{"formula": "tetragonal sodium gallate", "sg": "I-42d", "xc": "r2SCAN", "unit-cell parameter a [Å]": 5.174, "length of lattice vector c [Å]": 7.668, "density ρ [g/cm³]": 4.036, "avg. NN distance r_NN [Å]": 1.968, "measured": "NaGaO2 (β-NaFeO2 type, Pna21): density 3.91 g/cm³"}
{"formula": "triclinic Sc2AgLiSe3Te", "sg": "P1", "xc": "PBEsol", "compression modulus [GPa]": 38}
{"formula": "Mg3CdO4", "sg": "Pmm2", "xc": "DD-RSH-CAM", "calculated smallest direct gap [eV]": 5.173}
{"formula": "MgAgSb", "sg": "F-43m", "xc": "PBEsol", "ν_H": 0.368, "v_L (polycrystal) [km s⁻¹]": 3.877, "polycrystalline transverse sound velocity [km s⁻¹]": 1.774, "Debye temperature Θ_D from the average sound velocity [K]": 210.6, "measured": "MgAgSb (I-4c2): transverse speed of sound 1.715 km/s; MgAgSb (phase not stated): longitudinal speed of sound 3708 m/s (polycrystal)"}
{"formula": "tetragonal Ga2Te2Se", "sg": "I41md", "xc": "LC-ωPBE", "calculated bandgap energy [eV]": 6.2, "measured": "Ga2Te2Se (defect zincblende, vacancies without long-range order, F-43m): band gap 1.27 eV (optical transmission and reflectance)"}
{"formula": "tetragonal tantalum arsenide", "sg": "I41md", "case": "at 8 gigapascals", "xc": "optB88-vdW", "calculated bandgap energy [eV]": 0.0}
{"formula": "tetragonal ZnCu2GeTe4", "sg": "I-4", "xc": "revM06", "remark": "doubtful", "calculated smallest direct gap [eV]": 2.454}
{"formula": "monoclinic WZrSe4", "sg": "P2/m", "xc": "vdW-DF3-opt2", "heat of formation [eV per atom]": -0.8}
{"formula": "tetragonal CoFeS2", "sg": "P-4m2", "xc": "RPA@PBEsol", "remark": "doubtful: it includes the strain energy of another functional's geometry", "energy relative to the composition-weighted average of FeS and CoS in their P4/nmm forms [meV atom⁻¹]": -35.89}
{"formula": "half-Heusler RhHfAs", "xc": "r2SCAN", "frequency of the highest optical mode at Γ in the computed cell [cm^-1]": 214.3}
{"formula": "CrB-type scandium monosilicide", "case": "-1% [010] uniaxial strain", "xc": "HISS", "lowest Γ-point phonon frequency excluding acoustic modes (imaginary reported as negative) [cm^-1]": 200.9}
{"formula": "trigonal SnSi7", "sg": "P3m1", "xc": "GFN1-xTB (tight binding)", "remark": "doubtful: the gap is so narrow that the bands may be crossed or inverted", "calculated smallest direct gap [eV]": 0.391}
{"formula": "Y3Zr2N4", "sg": "P-3m1", "xc": "OFR2", "heat of formation [eV per atom]": -1.8}
{"formula": "rhombohedral In4PSb3", "sg": "R3m", "xc": "LDA", "calculated bandgap energy [eV]": 0.0}
{"formula": "CsAuTeSe2", "sg": "C2/c", "xc": "PBEsol+D3(BJ)", "remark": "doubtful: the gap is so narrow that the bands may be inverted", "conduction-band effective mass [m_0]": 0.15}
{"formula": "rhombohedral Sr4N2HI", "sg": "R-3m", "xc": "optB88-vdW", "atomic volume [Å³ per atom]": 24}